formula, space group, system, method, volume [Å3/atom], experimental value
Ba₂TiPbO₆, Fm3̄m, -, optB88-vdW, 14.7, -
Fe7Co, Im-3m, +1.2% biaxial strain in the (001) plane, PBEsol, 11.1, -
Ba₂TiSnO₆, P4/mmm, "ε_[001] = -2.4%, uniaxial", SevenNet-0 (machine-learned potential), 13.7, -
TlGaSSe, P3m1, -, PBE+D4, 25.7, -
SnSi₃Ge₄, Amm2, ε_biax = -1% in the (010) plane, PBEsol, 23.3, -
zincblende boron monophosphide, -, -, GFN1-xTB (tight binding), 12.0, volume 11.77 Å³/atom (diffraction)
Sc5AlN6, P2/m, -1% uniaxial strain along [001], MACE-MPA-0 (machine-learned potential), 11.0, -
HfZr₄N₅, I4/m, "ε_[001] = -1.5%, uniaxial", LDA, 11.4, -
Ag₃In₄, I4/mmm, ε_biax = +3% in the (001) plane, LDA, 20.4, -
Pt₄GeSi₃, Pmn2₁, ε_biax = +1.2% in the (010) plane, PBEsol, 15.4, -
KScF4, I-4m2, -, PBEsol, 16.2, "KScF4 (C2/m): volume 16.71 Å³/atom (293 K, diffraction)"
Cd2Zn3S4Se, R3m, -, Stillinger-Weber (force field), 22.4, -
Na2AgI3, P-3m1, -0.8% biaxial strain in the (0001) plane, SevenNet-0 (machine-learned potential), 32.5, -
Mg3CdO4, Pm-3m, +2% biaxial strain in the (001) plane, PET-OMAD-S (machine-learned potential), 10.9, -
LaGa₂, P6/mmm, ε_biax = +1% in the (0001) plane, r²SCAN, 24.2, unstrained LaGa2 (P6/mmm): volume 23.71 Å³/atom (diffraction)
La2PtAlSn2, Imm2, +1.6% biaxial strain in the (001) plane, PBE, 27.4, -
3R-moly disulfide, R3m, "ε_[112̄0] = +1.6%, uniaxial", PET-OMAD-S+D3(BJ) (machine-learned potential), 16.3, unstrained MoS2 (R3m): volume 17.73 Å³/atom (diffraction)
Ba₃VRu₂O₉, P6₃/mmc, -, PBE+U, 13.5, -
Ge8S3Se5, C2/m, at 0.5 GPa, r²SCAN, 21.0, -
double perovskite Ba₂ScNbO₆, Fm3̄m, -, PBE, 14.3, -
ScGaN₂, R3̄m, ε_biax = +1% in the (101̄0) plane, PBE, 10.8, -
In₃Ag₅O₄, Pm, -, PBEsol, 17.3, -
TaMoS₂Te₂, P3m1, -, optB88-vdW, 23.3, -
Pt2SiGe, Pmc21, +1% biaxial strain in the (001) plane, PBE, 16.3, -